1. Y₂S₃ (yttrium sulfide) in P3̄m1: SevenNet-0 (machine-learned potential) bulk modulus 67 GPa
2. Pb4Cd2Te5Se in C2/m: DFT-r2SCAN shortest center-to-vertex distance in the Pb coordination polyhedron 3.035 Å, longest Pb–neighbour distance in the first coordination sphere 3.352 Å
3. ordered ReS₀.₅Te₀.₇₅Se₀.₇₅ in Pm: rVV10 density of states within about 0.4 eV of the Fermi energy 0.355 states/eV per atom, polycrystalline shear modulus in the Voigt-Reuss-Hill approximation 27.77 GPa, Hill Young's modulus EH 70.36 GPa, Poisson's ratio νH in the Hill approximation 0.267
4. stannite-type Cu₂CdSnTe₄, +3% [110] uniaxial strain: DFT-r2SCAN strain energy 4.617 meV/atom, longitudinal stress in uniaxial tension (+) or compression (−) 1.632 GPa
5. Os₄Pt₅ in I4/mmm: PET-OMat-S (machine-learned potential) polycrystalline shear modulus in the Voigt-Reuss-Hill approximation 130.2 GPa, Hill Young's modulus EH 338.4 GPa, single-crystal elastic constant C11 441.5 GPa, single-crystal elastic constant C12 177.4 GPa, single-crystal elastic constant C13 217.7 GPa, single-crystal elastic constant C33 431.2 GPa
6. Ti₃IrNi₃Si₅ in R3m: DFT-r2SCAN density of states within about 0.4 eV of the Fermi energy 0.421 states/eV per atom
7. V₅Ru₃ in P4/mmm, (001) biaxial strain, ε = +1.5%: DFT-PBEsol density of states within about 0.2 eV of the Fermi energy 1.105 states/eV per atom, strain energy 7.654 meV/atom, mean in-plane normal stress in the tension-positive convention 6.380 GPa
8. Ca₂Ir₃As₄ in P4mm: DFT-PBEsol (remark: doubtful) density of states within about 0.2 eV of the Fermi energy 0.407 states/eV per atom
9. CoAg7 in I4/mmm: DFT-r2SCAN (remark: doubtful: it includes the strain energy of another functional's geometry) formation energy from the elements 0.15 eV atom⁻¹
10. Li₂PbMnCl₆ in P1̄, moments aligned in the same direction: DFT-HSE06 magnetization M 0.50 μ_B/atom
11. Cr2Se3 in P-31c: MS1 density of states within about 0.4 eV of the Fermi energy 0.074 states/eV per atom, spin polarization ratio near the Fermi energy 89.19 %, maximum local spin moment 3.077 μB [measured: Cr2Se3 (R-3): ordered moment = 2.6 μB (for Cr, 6.5 K, quoted from the magnetic structure study of Adachi et al.)]
12. In4AlP3Sb2 in Imm2, at 2 GPa: DFT-r2SCAN volume per atom 27.2 Å³ per atom
13. Sc₂MnTeO₈ in Cmmm, ferromagnetic order: DFT (LDA) absorption edge at α = 10 μm⁻¹ 2.475 eV, spectral reflectance at 589 nm 21.44 %, optical constant n at 589 nm 2.701, extinction coefficient at 589 nm 0.236, optical constant n at 193 nm 1.841, extinction coefficient at 193 nm 1.200
14. ordered ZnSn₀.₇₅Si₀.₂₅P₂ in C2, (001) biaxial strain, ε = +1.2%: DFT-HSE06 calculated band gap Eg 1.85 eV
15. MoTaSeTe₃ in P3m1: rVV10 formation energy from the elements -0.33 eV atom⁻¹
16. Sr₂AgAuBi₂ in P4̄m2: DFT (LDA) density of states within about 0.2 eV of the Fermi energy 0.108 states/eV per atom
17. NpSi₃ in P4/mmm: BEEF-vdW density of states within about 0.4 eV of the Fermi energy 1.138 states/eV per atom, maximum local spin moment 3.027 μB
18. LaCoZn₃ in Pm3̄m, at a pressure of 10 GPa: DFT (LDA) magnetization M 0.00 μ_B/atom
19. V₃Fe₄ in I4/mmm, (001) biaxial strain, ε = +1%: DFT-PBEsol (remark: doubtful) density of states within about 0.2 eV of the Fermi energy 0.594 states/eV per atom, spin polarization ratio near the Fermi energy 1.84 %, maximum local spin moment 2.056 μB, strain energy 2.527 meV/atom, mean in-plane normal stress in the tension-positive convention 3.501 GPa
20. C₃Cl₃N₃ in C2/c, at a pressure of 8 GPa: r2SCAN+D3(BJ) volume per atom 13.0 Å³ per atom [measured: C3Cl3N3 (Pmmn) at ambient pressure: volume = 21.63 Å³/atom (diffraction)]
21. La3TiAl2O9 in P-3m1, +3% biaxial strain in the (11-20) plane, other dimensions held: PBEsol+DMFT largest local d moment surviving at long times in the paramagnet 0.916 μB, max. d-shell μ_inst 1.353 μB
22. orthorhombic potassium aluminate, (001) biaxial strain, ε = +1.6%: DFT-HSE06 calculated band gap Eg 5.71 eV
23. M'-type yttrium tantalate, +3.6% shear deformation between [010] and [001]: DFT-HSE06 nearest-neighbor distance averaged over all atoms 1.970 Å, shortest center-to-vertex distance in the Ta coordination polyhedron 1.863 Å, longest Ta–neighbour distance in the first coordination sphere 2.212 Å
24. C10H12P2O4 in P-1, at 0.5 GPa: rVV10 calculated Eg (direct) 3.445 eV
25. MnIr₃O₈ in R3̄m, under uniaxial strain of +2% in the [112̄0] direction, other dimensions fixed: DFT-HSE06 (remark: doubtful: the run may have ended in a false, metastable or unconverged electronic or spin state) calculated band gap Eg 0.00 eV
26. Au₁₂Zn₃Cu in Im3̄m, +2.4% biaxial (001) strain at constant perpendicular cell length: DFT-r2SCAN mean in-plane normal stress in the tension-positive convention 6.277 GPa
27. Lu2C3N6 in C2/m: DFT-PBEsol effective mass of electrons 0.76 mₑ
28. ordered Cd₂Sn₀.₅Si₀.₅O₄ in P2/m, at a pressure of 3 GPa: optB88-vdW volume per atom 12.1 Å³ per atom
29. PbHg₂SeTe₂ in P3m1, at a pressure of 2 GPa: DFT-PBEsol calculated band gap Eg 0.00 eV
30. V8Ta in I4/mmm, +0.75% biaxial strain in the (001) plane: DFT-r2SCAN density of states within about 0.2 eV of the Fermi energy 1.555 states/eV per atom, strain energy 1.217 meV/atom, mean in-plane normal stress in the tension-positive convention 2.010 GPa
31. V4ZnAlC2 in P-6m2, +1% uniaxial strain along [1-100]: HISS calculated band gap Eg 0.00 eV
32. C₅FeO₅ in C2/c, at a pressure of 2 GPa: N12-SX calculated Eg (direct) 4.777 eV